Simulation summary

[SevenNet-0 (machine-learned potential)] Rh2Al9 (P2_1/c), (001) surface plane, 13.0 Å film: surface energy = 1.07 J/m²
[PBE+D3] alpha-gallium, Ge_Ga, 1 in 32 (remark: doubtful: it includes the strain energy of another functional's geometry): substitution energy = 0.14 eV
[PBEsol] PdNi (R-3m), (11-20) surface plane, 5.3 Å film: work function = 4.80 eV
[r²SCANh] lithium metatitanate (Immm), v_Ti^×, 30-atom cell: calculated widest gap near the Fermi level = 3.048 eV, calculated gap between filled and empty levels = 0.000 eV, net spin moment of the cell = 4 μB, largest spin moment on one atom = 0.501 μB
[PBEsol] Hg2STe (R3m), As substituting for Te, 1 in 7: density of states within about 0.4 eV of the Fermi level = 0.181 states/eV per atom
[r2SCAN] InGa2As3 (Imm2), (010) surface, 18.7 Å film: surface energy = 0.68 J/m²
[PBE] SrGa2In2 (Imm2), (010) surface plane, 4.9 Å film: calculated band gap = 0.00 eV
[PBE0@PBE] molybdenum trioxide-II, isolated sheet, 1 layer: calculated smallest direct gap = 4.829 eV; vs measured: MoO3 (orthorhombic alpha-MoO3, Pnma): smallest direct gap 3.2 eV (nanostructure, diffuse reflectance spectroscopy)
[r2SCAN] CsCl-type ZrRu: density of states within about 0.2 eV of the Fermi level = 0.258 states/eV per atom, mean Fermi velocity = 7.454 10⁵ m/s
[PBE] Cu3AlIn2O6 (C2/m), (010) surface plane, 4.7 Å film (remark: doubtful: it includes the strain energy of another functional's geometry): surface energy = 1.07 J/m²
[optB88-vdW] LaIrGe3 (I4mm) (remark: doubtful: it includes the strain energy of another functional's geometry): formation energy = -0.61 eV per atom
[PBEsol] Ge3Sn (P2_1/m), (010) surface plane, 8.2 Å film, hydrogen-capped: electron affinity = 3.56 eV